Within mBJ, Sc3InO6 (space group R-3) is found to have a calculated band gap of 5.6 eV. Within rSCAN, AlN (space group P63/mmc) (started as NiAs type) is found to have a calculated band gap of 5.6 eV. Measurements on AlN (hexagonal) find a band gap of 6.1 eV (single crystal, 6 K, m-plane crystal, exciton energy plus estimated 71 meV binding energy, polarized reflection). A two-dimensional crystal of CoCl2 (+1.2% in-plane biaxial strain) was studied in HSE06, where its calculated band gap equals 4.2 eV. diamond-cubic Sn (at a pressure of 6 GPa) was studied in r2SCAN, where its calculated band gap equals 0.2 eV. Measurements on Sn (α, Fd-3m) at ambient pressure find a band gap of 0.0 eV (0 K). Zn2SSe (space group P-4m2) (uniaxially strained by -1.5% along [100], zero transverse strain) was studied in PBE+D3(BJ), where its calculated band gap equals 1.8 eV. AlScLa2O6 (space group P4/mmm) was studied in PBE0, where its calculated band gap equals 5.1 eV. CaSrO2 (space group P4/mmm) was studied in PBEsol, where its calculated band gap equals 3.2 eV. Within HSE06+D3(BJ), Ga2In4P3As3 (space group Cm) (+1.8% shear, axes [001] and [010]) is found to have a calculated band gap of 1.0 eV. Al3GaN4 (space group Cm) (+1% biaxial strain in (001), no Poisson relaxation) was studied in PBE+D3, where its calculated band gap equals 3.4 eV. In the lab, Al0.75Ga0.25N (alloy, wurtzite, P63mc) shows a band gap of 5.25 eV (film, 300 K, deep-UV photoluminescence). cubic HfPbO3 (space group Pm-3m) (at a pressure of 3 GPa) was studied in PBE, where its calculated band gap equals 2.4 eV. In the lab, HfPbO3 (perovskite, Pbam) at ambient pressure shows a band gap of 3.4 eV (optical measurement). ZrAl2SrO6 (space group P4/mmm) was studied in SCAN, where its calculated band gap equals 2.1 eV. A two-dimensional crystal of SnHfSeS3 (uniaxial strain of -0.8% in the sheet plane, transverse to the shortest primitive vector) was studied in revPBE, where its calculated band gap equals 0.3 eV. Within r2SCAN, Sn2Ni3Sb2 (space group C2/m) (uniaxially strained by +3% along [001], zero transverse strain) is found to have a calculated band gap of 0.0 eV. Within PBE+U, LiCoOSe (space group R3m) (at 4.5 GPa) is found to have a calculated band gap of 1.3 eV. CrTa5C3N3 (space group Imm2) was studied in PBEsol, where its calculated band gap equals 0.0 eV. Pb2SSe (space group R-3m) was studied in PBE, where its calculated band gap equals 0.3 eV. Experimentally, PbS0.5Se0.5 (alloy, Fm-3m) has a band gap of 0.33 eV (300 K). Within r2SCAN, ZrMgO3 (space group R-3) (at a pressure of 3 GPa) is found to have a calculated band gap of 5.1 eV. Mg2AsI (space group R3m) was studied in HSE06, where its calculated band gap equals 1.4 eV. Within PBEsol0, Al2SeS (space group P-6m2) (biaxially strained by -1.6% in the (0001) plane) is found to have a calculated band gap of 2.7 eV. Within PBE, AgGaTe2 (space group R3m) (on the lattice of AgAlTe2) is found to have a calculated band gap of 0.0 eV. When unstrained AgGaTe2 (I-42d) is measured, the band gap is 1.32 eV. Within PBEsol, ferroelectric NbLiO3 (space group R3c) is found to have a calculated band gap of 3.3 eV. In experiments on it, the band gap is 4.0 eV (trigonal). B20 RuSi (biaxially strained by +0.75% in the (110) plane) was studied in PBE, where its calculated band gap equals 0.2 eV. Measurements on unstrained RuSi (P213) find a band gap of 0.31 eV (activated resistivity). Within GW (G₀W₀@LDA), RbCsClI (space group P4mm) (biaxially strained by -1.2% in the (001) plane) is found to have a calculated band gap of 6.4 eV. SnGeO4 (space group P-421m) was studied in PBEsol, where its calculated band gap equals 0.6 eV.